Formula & Symmetry & Theory & Result & experimental value \\
\hline
cubic LaAlO3 & Pm-3m & HSE06 hybrid DFT & computed least direct gap 5.02 eV; computed band gap with spin-orbit coupling 4.85 eV & LaAlO3 (R-3c): band gap = 5.6 eV (single crystal, optical measurement) \\
Cu2P2O7 & P-1 & HSE06 hybrid DFT & computed least direct gap 4.03 eV & - \\